## Li2SnO3 in Cmmm, +2.4% uniaxial strain along [100]
DFT (LDA) results
cell volume per atom: 10.5 Å³/atom

## GaHfRhRu in F-43m, no. 216
PET-OMat-S (machine-learned potential) results
cell volume per atom: 15.4 Å³/atom

## BTe in Fmm2, no. 42
vdW-DF3-opt1 results
cell volume per atom: 21.1 Å³/atom

## C4TaTiV2 in Pmm2, no. 25
DFT (PBEsol) results
cell volume per atom: 9.6 Å³/atom

## L21 Co2FeSi
DFT (PBEsol) results
cell volume per atom: 10.7 Å³/atom

## Ag3PO4 (silver phosphate) in I-42m, no. 121
DFT (LDA) results
cell volume per atom: 13.4 Å³/atom
lab value: Ag3PO4 (P-43n): volume 13.68 Å³/atom (diffraction)

## Hf2N4Ta3 in P-3m1, no. 164
OFR2 results
cell volume per atom: 11.8 Å³/atom

## CdSSe2Zn2 in Imm2, no. 44
DFT (r2SCAN) results
cell volume per atom: 23.5 Å³/atom

## InO3Sb in R3m, no. 160
DFT (LDA) results
cell volume per atom: 15.0 Å³/atom

## NiAl (nickel monoaluminide) in P6/mmm, no. 191
optB86b-vdW results
cell volume per atom: 13.9 Å³/atom
lab value: NiAl (Pm-3m): volume 11.96 Å³/atom (diffraction)

## HfHgPt in P2_1/m, no. 11
DFT (r2SCAN) results
cell volume per atom: 18.7 Å³/atom

## HfIn2Sn in I-4m2, no. 119
OFR2 results
cell volume per atom: 21.9 Å³/atom

## ordered Mg0.2Zn0.8O in I4/mmm, no. 139, -0.75% biaxial strain in the (100) plane
DFT (PBEsol) results
cell volume per atom: 9.6 Å³/atom

## CuIn3Lu in I4mm, no. 107
PET-MAD-S 1.6 (machine-learned potential) results
cell volume per atom: 22.0 Å³/atom

## Ru2Ge3 in P-4c2, at 3 GPa
DFT (r2SCAN) results
cell volume per atom: 15.0 Å³/atom
lab value: Ru2Ge3 (P-4c2) at ambient pressure: volume 14.76 Å³/atom (diffraction)

## Ca3OSi in Imma, no. 74, -2.4% uniaxial strain along [010]
DFT (PBEsol) results
cell volume per atom: 19.9 Å³/atom
lab value: unstrained Ca3OSi (Pnma): volume 20.98 Å³/atom (diffraction)

## Ca3InO in Pm-3m, no. 221
MACE-MPA-0 (machine-learned potential) results
cell volume per atom: 23.7 Å³/atom

## CaGaSr in P4/nmm, no. 129
AM05 results
cell volume per atom: 33.1 Å³/atom

## AgAlS4Si in I-4, no. 82
N12 results
cell volume per atom: 21.5 Å³/atom

## Cu2NaPS3Se in Cm, no. 8
hybrid DFT (HSE06) results
cell volume per atom: 20.1 Å³/atom

## NRuV3 in Pm-3m, no. 221
DFT (PBEsol) results
cell volume per atom: 11.6 Å³/atom

## PtS (platinum(II) sulfide) in P4_2/m, no. 84, -1.5% biaxial strain in the (001) plane
HISS+SOC results
cell volume per atom: 16.7 Å³/atom
lab value: unstrained PtS (P42/mmc): volume 18.36 Å³/atom (diffraction)

## ScAl3AsS3 in Immm
hybrid DFT (HSE06) results
cell volume per atom: 18.1 Å³/atom

## Zr2GaC in R3m
hybrid DFT (HSE06) results
cell volume per atom: 16.9 Å³/atom